Computed values

crystal, symmetry, system, method, result, expt.
GaB₇N₈, Imm2, at 1.5 GPa, r2SCAN+D3(BJ), conduction-band effective mass 0.56 m_e, -
TiSnSr₂O₆, Pmm2, -, SevenNet-l3i5+D3(BJ) (machine-learned potential), cell volume per atom 12.9 A^3/atom, -
Si₃CO₈, C2/m, -, TASK, calculated Eg^dir 4.308 eV, -
MnP-type NiSi, Pnma, +2% biaxial strain in the (001) plane, r2SCAN, cell volume per atom 12.2 A^3/atom, unstrained NiSi (Pnma): volume 12.09 Å³/atom (diffraction)
Na2Zr3Cl8, R3m, -, r2SCAN, directional harmonic mean hole mass ⟨1/mh*⟩⁻¹ 2.812 m_e, -
gray arsenic, R3̄m, -1.2% uniaxial strain along [1-100], PBE+D3(BJ), length of lattice vector a 3.759 Å; unit-cell edge length c 10.12 Å; ρ 5.979 g cm⁻³; mean NN distance 2.523 Å; shortest As nearest-neighbour distance 2.523 Å; maximum first-shell As–neighbour separation r_max 2.538 Å, "unstrained As (R-3m): a = 3.76, c = 10.555 Å (powder, 298 K); unstrained As (grey, trigonal, R-3m): density 5.73 g/cm³ (298 K)"
anatase-type stannic oxide, -, +1% uniaxial strain along [001], LDA (VWN), calculated Eg^dir 1.984 eV, unstrained SnO2 (P42/mnm): band gap 3.6 eV (bulk)
Na₆CS, Pmmm, -, PET-MAD-S 1.6 (machine-learned potential), E_form 0.04 eV per atom, -
GeTiO₄, F4̄3m, -, PBEsol, ρ 2.224 g cm⁻³; length of lattice vector a 8.198 Å; average of the 4 shortest interatomic distances from the Ti site 1.796 Å, -
tsumoite (bismuth monotelluride), -, +1.6% biaxial strain in the (0001) plane, PBE+D3(BJ), strain energy 3.298 meV/atom; mean in-plane stress σ∥ (positive = tensile) 0.972 GPa, -
BiI3, -, sheet, LAK, E_vac − E_VBM 6.83 eV, -
MoW₂NbS₈, Pmm2, "+2% biaxial strain in the (010) plane, other dimensions held", LDA, DOS near EF (about ±0.4 eV) 0.224 states/eV per atom, -